First-principles data

DFT (r2SCAN) run on (001) BaBi3O4SeBr surface (No. 129) finished: ionisation energy = 5.42 eV
r2SCAN+rVV10 run on (100) InAlN2 surface (No. 33) finished: ionisation energy = 5.43 eV
r2SCAN+rVV10 run on MgGaAsTe (Pca21), (010) surface finished: ionisation energy = 5.18 eV
r2SCAN+rVV10 run on (100) rock-salt barium monoselenide surface finished: ionisation energy = 4.47 eV [measured: BaSe (cubic, Fm-3m): ionisation energy 4.7 eV (298 K, photoelectric threshold)]
DFT (r2SCAN) run on (0001) Mg3Al4N6 surface (No. 164) finished: ionisation energy = 2.56 eV
r2SCAN+rVV10 run on Ga4(O2)F10 (C2/m), (110) surface finished: ionisation energy = 8.99 eV
DFT (r2SCAN) run on (110) TaBP2O9 surface (No. 13) finished: ionisation energy = 9.07 eV
DFT (r2SCAN) run on Al6TeO12 (P-31c), (0001) surface finished: ionisation energy = 7.13 eV
DFT (r2SCAN) run on (10-1) Pb3CrO6 surface (No. 2), spin-paired calculation finished: ionisation energy = 6.18 eV
DFT (r2SCAN) run on (10-14) InAl(BO3)2 surface (No. 148) finished: ionisation energy = 7.54 eV
r2SCAN+rVV10 run on TlPbF3 (Pnma), (001) surface finished: ionisation energy = 5.26 eV
r2SCAN+rVV10 run on (100) In2TeSe2 surface (No. 109) finished: ionisation energy = 5.39 eV
r2SCAN+rVV10 run on tin(II) selenide (SnSe) (No. 92), (001) face finished: ionisation energy = 4.64 eV [measured: SnSe (orthorhombic (GeS-type, Pnma)): ionisation energy 4.92 eV ((100) face, XPS secondary cut-off)]
DFT (r2SCAN) run on (100) LiBiSe2 surface (No. 92) finished: ionisation energy = 5.18 eV
r2SCAN+rVV10 run on Ca2ZrSnN4 (R-3m), (01-18) surface finished: ionisation energy = 3.74 eV
DFT (r2SCAN) run on (100) Zn2GeSiSb4 surface (No. 82) finished: ionisation energy = 4.77 eV
DFT (r2SCAN) run on calcium titanium oxide (CaTiO3) (No. 161), (11-20) face finished: ionisation energy = 6.53 eV
r2SCAN+U run on (01-12) Ni2Al2Ge2O9 surface (No. 165) finished: ionisation energy = 6.15 eV
DFT (r2SCAN) run on (001) PbBi6O12 surface (No. 2) finished: ionisation energy = 5.17 eV
r2SCAN+rVV10 run on (0001) SrSb2Te4 surface (No. 166) finished: ionisation energy = 5.45 eV
r2SCAN+U run on (110) CrTiNbO6 surface (No. 113) finished: ionisation energy = 6.84 eV
DFT (r2SCAN) run on (100) AgScS2 surface (No. 62) finished: ionisation energy = 6.44 eV
DFT (r2SCAN) run on BaMg2Bi2 (Pnma), (011) surface finished: ionisation energy = 3.40 eV
DFT (r2SCAN) run on Ga2Ti2O7 (C2/m), (001) surface finished: ionisation energy = 7.70 eV